Calculated properties

PBE+D3(BJ) predicts that HgTiO2Cl2 (Pmm2) has a V/N of 18.5 Å³ per atom. DFT (LDA) gives rhombohedral Cu3S3Y (R-3, rhombohedral) a computed min. direct gap of 1.307 eV. In the lab, Cu3S3Y (trigonal, P-3) shows a band gap of 1.78 eV (conductivity). GFN1-xTB (tight binding) gives rhombohedral ordered Ge0.1Si0.9 (R3m, rhombohedral) (-3% biaxial strain in the (0001) plane) a V/N of 21.3 Å³ per atom. MACE-MPA-0 (machine-learned potential) predicts that orthorhombic GeSiTaTi (Pmmm, orthorhombic) has a V/N of 16.0 Å³ per atom. HSE06@PBE gives orthorhombic ordered W0.25Mo0.75Te2 (Pmm2, orthorhombic) (+4.5% shear strain between [010] and [001]) a computed band-gap energy of 1.12 eV. DFT (LDA) gives monoclinic AsP2ReTaW (Cm, monoclinic) an E_f of -0.41 eV atom⁻¹. DFT (r2SCAN) gives trigonal GaIn2Sb3 (P3m1, trigonal) a V/N of 32.8 Å³ per atom. PET-MAD-S 1.6 (machine-learned potential) gives rhombohedral ordered Cd0.5Zn0.5S (R3m, rhombohedral) (on the lattice of CdZnSe2) a lowest zone-center optical phonon frequency (negative if imaginary) of 61.16 cm⁻¹. MACE-MPA-0 (machine-learned potential) predicts that orthorhombic ordered Sn0.25Ge0.25Si0.5O2 (Cmmm, orthorhombic) (remark: without LO-TO splitting) has a highest phonon wavenumber at q = 0 (without LO–TO splitting) of 870 cm⁻¹. PET-OMAD-S (machine-learned potential) predicts that trigonal Al3AsP2 (P3m1, trigonal) (+0.75% uniaxial strain along [1-100]) has a strain energy of 0.401 meV atom⁻¹ and a uniaxial stress (tension positive) of 0.806 GPa. WC gives NiAs-type molybdenum mononitride (P6_3/mmc, hexagonal) (+1.5% biaxial strain in the (11-20) plane) an average DOS within approximately ±0.2 eV of the Fermi level of 0.502 states/eV per atom, a mean carrier speed at the Fermi energy of 6.623 10⁵ m/s, a strain energy of 11.14 meV atom⁻¹ and a mean biaxial stress (tension positive) of 11.29 GPa. PET-OMat-S (machine-learned potential) predicts that Na2TaNbP4 (C2/m) has a V/N of 19.5 Å³ per atom. DFT (r2SCAN) gives Sn3GeSe4 (P4/mmm) an a of 4.198 angstrom, a c of 11.81 angstrom, a volumetric mass density of 5.941 g/cc and an average nearest-neighbour interatomic distance of 2.892 angstrom. PET-MAD-S 1.6 (machine-learned potential) predicts that fcc tin (+1.2% uniaxial strain along [111]) has a strain energy of 0.295 meV atom⁻¹ and a uniaxial stress (tension positive) of 0.341 GPa. PBE+U predicts that monoclinic HgO12V7 (C2/m, monoclinic) has a magnetization M of 0.05 μB/atom. DFT (PBE) gives cubic BiO6Pb2Sc (Fm-3m, cubic) a lowest zone-center optical phonon frequency (negative if imaginary) of -169.8 cm⁻¹. DFT (PBEsol) predicts that hexagonal Cu6GeZn (P-6m2, hexagonal) (+1% uniaxial strain along [0001]) has a V/N of 12.1 Å³ per atom. DFT (PBEsol) gives rhombohedral ordered In0.5Sc0.25Al0.25N (R3m, rhombohedral) (+1% biaxial strain in the (0001) plane, other dimensions held) an average nearest-neighbour interatomic distance of 2.225 angstrom, a shortest bond length from Al to its first coordination sphere of 2.141 angstrom and a longest Al–neighbour distance in the first coordination sphere of 2.164 angstrom. DFT (PBEsol) predicts that monoclinic ordered Sn0.5Si0.5O2 (P2, monoclinic) has a computed band-gap energy of 2.20 eV. DFT (PBE) gives triclinic Na2Se3Sn (P-1, triclinic) (remark: doubtful) a hole effective mass (harmonic mean over directions) of 2.499 m_0. DFT (r2SCAN) predicts that Zr2WVN4 (Cm) has a volumetric mass density of 8.999 g/cc, an average nearest-neighbour interatomic distance of 2.166 angstrom, an a of 12.46 angstrom, a b-axis length of 2.971 angstrom, a c of 5.162 angstrom and an angle between the a and c axes of the conventional cell of 114.0 °. PET-OMat-S (machine-learned potential) predicts that orthorhombic Ge2N2O (Cmc2_1, orthorhombic) (+1% biaxial strain in the (001) plane) has a V/N of 14.5 Å³ per atom. In experiments on unstrained Ge2N2O (Cmc21), the volume is 13.68 Å³/atom (diffraction). r2SCAN0 predicts that monoclinic Cs2S4Si (C2/m, monoclinic) has a computed band-gap energy of 4.76 eV. revPBE gives tetragonal EuGe2Pd2 (P4/nmm, tetragonal) a maximum local spin moment of 6.998 μ_B.